Compound  Symmetry  System  Method  Atomic volume [Å³/atom]  experimental value
PbGeP₂  I-42d  -  HSEsol  22.9  -
AlRuTi  Cmcm  -  HSE06  15.0  -
TeBr₃  Cm  at a pressure of 1.5 GPa  SCAN+rVV10  31.0  -
Pb5Si3  Amm2  -  MACE-MPA-0 (machine-learned potential)  33.0  -
Hf₂N₂S  Immm  -  LDA  15.9  -
Zn₄CdSTe₄  I-4  -  MACE-MPA-0 (machine-learned potential)  28.9  -
PbAgCsF₆  P312  -  r2SCAN+SOC  22.5  -
Tl3VSe4  I-43m  -  HSE06  30.5  -
GaPtLaMg₂  I4mm  -  r2SCAN  22.1  -
IrGe  Pnma  -  r2SCAN-L  16.0  volume 15.37 Å³/atom (diffraction)
Ge₃Si₂C  P3m1  -  SG4  17.9  -
AuPt₅  P4/mmm  -  PBEsol  15.3  -